Simulation summary

[r²SCAN+U shifted to the HSE06 gap] orthorhombic FeMnLaO5 (Pbam): theoretical onset above band gap = 0.94 eV, onset of direct absorption at 10 per μm = 3.62 eV, direct absorption at 589 nm = 0.00 per μm, efficiency of an ideal solar cell 0.5 μm thick by direct absorption = 1.9 %
[r²SCAN] orthorhombic CuYLa2S5 (Pnma): energy above hull = 0.0 meV/atom, cohesive energy = 5.55 eV/atom, density = 4.89 g/cm³
[r²SCAN] hexagonal SnCu2Y (P63/mmc): absorption of a small sphere in water (400 to 700 nm) = 11 μm²/μm³, absorption of a small sphere in water (700 to 1350 nm) = 8.4 μm²/μm³
[r²SCAN] monoclinic CaSbO2Br (P21/m): formation energy = -2.16 eV per atom
[r²SCAN+rVV10] monoclinic ordered La3SbTe0.5Se1.5 (C2/m): states at the Fermi level per eV per atom of its element (Se 4p) = 0.046
[r²SCAN] cubic InZnCoZr (F-43m): log moment slope with log volume = 2.32, hydrostatic bulk modulus = 113 GPa
[r²SCAN] La3CoIn3Sn2 (P-62m): theoretical band gap with spin-orbit coupling = 0.00 eV
[r²SCAN] Sr3Al2ZrO9 (P-3m1): electrons per atom (filled shells, Al 3p) = 0.6, band centre from the Fermi level (filled shells, Al 3p) = -3.54 eV, electrons per atom (filled shells, Zr 4d) = 1.9, band centre from the Fermi level (filled shells, Zr 4d) = -2.97 eV, electrons per atom (filled shells, O 2p) = 5.1, band centre from the Fermi level (filled shells, O 2p) = -1.98 eV
[r²SCAN] tetragonal IrMo2B2 (P4/mbm): volume = 11.2 Å³ per atom; vs experimental value: IrMo2B2 (Pnnm): volume = 11.20 Å³/atom (diffraction)
[r²SCAN] monoclinic LiZrCO7P (P21): volume = 15.0 Å³ per atom
[r²SCAN] monoclinic CeBa2K3O6 (C2/m): states at the Fermi level = 0.89 per eV per atom
[r²SCAN] orthorhombic PtRh3V12 (Pmmm): mean Bader charge (V) = 0.70 e, mean Bader charge (Rh) = -2.02 e, mean Bader charge (Pt) = -2.33 e
[r²SCAN] AgMg5Se6 (C2/m): field gradient Vzz (Ag) = -3.85 ×10²¹ V/m², field gradient's asymmetry (Ag) = 0.12
[HSE] monoclinic Ag3RbSe2 (C2/m): theoretical band gap = 0.82 eV
[r²SCAN+U] monoclinic PuTlK2Cl6 (P21/c): mean Bader charge (K) = 0.88 e, mean Bader charge (Tl) = 0.76 e, mean Bader charge (Pu) = 2.06 e, mean Bader charge (Cl) = -0.76 e
[r²SCAN] orthorhombic GaCuIrCa2 (Imm2): mean Bader charge (Ca) = 1.33 e, mean Bader charge (Ir) = -1.81 e, mean Bader charge (Cu) = -0.62 e, mean Bader charge (Ga) = -0.24 e